DFT results

Ba2Pd5As3 (space group Ibam), (010) surface, slab: large; RPBE; O adsorption energy (RPBE): 0.85 eV; CO adsorption energy using the revised PBE functional of Hammer, Hansen and Nørskov: -1.12 eV; ΔE_O* − ΔE_CO* from RPBE: 1.964 eV
Cs4MgCl6 (space group R-3c); HSE; calculated energy band gap: 5.95 eV
CaYAlO4 (space group Cmcm); r²SCAN; calculated density: 4.67 g/cm3; formation energy ΔEcp relative to the most competing phases: 27 meV per atom; E_coh: 6.51 eV/atom
Ba2Pd12Ge7 (space group P-6), (12-31) surface; r²SCAN; surface formation energy: 0.87 J m-2
Nb5Se2S2 (space group C2/m), (001) surface; r²SCAN (remark: on (001), next to Nb); Ea(H2* dissociation, r2SCAN): 0.44 eV; r2SCAN activation energy for H2 dissociation from the gas phase: 0.11 eV; r2SCAN energy of H2 fragments coadsorbed on neighboring sites: -0.03 eV; transition-state (TS) energy for H2 splitting at the r2SCAN level: 0.11 eV
η2-CuAl (space group C2/m); GGA-PBEsol; rigidity modulus: 75 GPa; modulus of elasticity: 189 GPa; vs experiment: Young's modulus = 155 GPa
Zr4N (space group Cmce), dilute Cr dopant; r²SCAN; ΔH_sol(Cr): 1.30 eV; solution energy of Cr referenced to its chemical potential at saturation: 1.30 eV; relaxation volume of the Cr solute: -5.5 Å3
HfZr2Ge2 (space group P4/mbm); r²SCAN; calculated density: 8.73 g/cm3; formation energy ΔEcp relative to the most competing phases: -6 meV per atom; E_coh: 5.96 eV/atom; total density of states (TDOS) at EF: 0.72 per eV per atom
D03 Fe3Co (space group Fm-3m), pH: 0; a Pourbaix diagram (r2SCAN, with tabulated energies of ions and oxides); aqueous decomposition free energy ΔG_pbx at 0.3 V and pH 0: 1.69 eV/atom; dissolved plus gaseous atom fraction on an O- and H-free basis (pH = 0, E = 0.3 V): 100 %; Pilling–Bedworth ratio for the O-containing solids formed at pH 0 and 0.3 V: 0.0
Sc2CuSi2 (space group P4/mbm); r²SCAN; average vacancy-set energy: 1.92 eV
Cd(C4H4N2)(SCN)2 (space group C2/m); r2SCAN+D4; formation enthalpy: 0.04 eV/atom
Sr2P2Se6 (space group P21/c), (10-2) surface; r²SCAN; surface formation energy: 0.27 J m-2